Computed values

According to r2SCAN+D4, GaSiTe [R$\bar{3}$m, #166] has a G of 23 GPa and a Young's modulus (Y) of 57 GPa. According to r²SCAN, InPS$_4$ [I$\bar{4}$, #82] has a mean atomic volume of 25.0 Å^3/atom. In experiments on it, the volume is 23.87 Å³/atom (diffraction). According to the study of a defect (r2SCAN, against HSE06's band edges), the copper interstitial in AlC$_4$NSi$_4$ [P3m1, #156] has a defect formation energy (DFE) with E$_F$ at the center of the band gap, under defect-favoring growth conditions of 4.01 eV and a mid-gap formation enthalpy ΔH$_f$ of the Cu interstitial (Δμ_Cu = 0 relative to the element) of 4.01 eV. According to r²SCAN, the (20-1) surface of monoclinic Lu2O3 [C2/m] (remark: with the H2O split) has an E$_{ad}$ of H$_2$O on a metal(loid) cation of -0.94 eV and a H$_2$O adsorption energy minus NH$_3$ adsorption energy on a metal/metalloid cation of -0.11 eV. At the r2SCAN+rVV10 level, the (001) surface of LuMg2O2(BO3) [Pbam] shows a surface energy per unit area of 1.40 J m⁻². According to r2SCAN+rVV10, a (10$\bar{1}$) slab of Sb(N$_3$)$_3$ (antimony triazide) [P$\bar{1}$, #2] has a surface energy per unit area of 0.24 J m⁻². According to r²SCAN, hafnium niobium antimonide (Hf$_3$Nb$_2$Sb$_3$) [C2/m, #12] has a compression modulus of 142 GPa. According to r²SCAN, CHfN$_4$Sc$_3$Zr [P6$_3$mc, #186] has a magnetic moment per atom of 0.00 Bohr magnetons per atom. At the r2SCAN+rVV10 level, a (011) slab of I$_3$OPa [Cmcm, #63] shows a surface energy per unit area of 0.19 J m⁻². At the r²SCAN level, a (21$\bar{3}$0) slab of intermetallic ZrZn$_3$ [P6$_3$/mmc, #194] shows a WF of 4.42 eV. At the r2SCAN+rVV10 level, GeP2N4 [Pna21] shows a mean atomic volume of 12.1 Å^3/atom. At the PBEsol level, lanthanum scandium germanide (LaScGe$_3$) [P6$_3$/mmc, #194] shows a compression modulus of 82 GPa.